* sodium indium selenide NaInSe2 in R-3m, No. 166, at 4 GPa: LDA theoretical energy band gap 0.96 eV
* cubic rhenium trioxide, +1.2% equibiaxial strain in (001): PET-OMat-S (machine-learned potential) strain energy 7.375 meV per atom, direction-averaged in-plane stress σip (positive for tension) 7.038 GPa
* zinc silicon nitride in R-3m, No. 166, -1% equibiaxial strain in (11-20): PET-OMat-S (machine-learned potential) strain energy 2.654 meV per atom, direction-averaged in-plane stress σip (positive for tension) -5.112 GPa
* LiI in P63mc: HSE06 theoretical Eg (direct) 5.494 eV; vs observed: LiI (P63mc): optical gap 6.12 eV (film, exciton spectrum)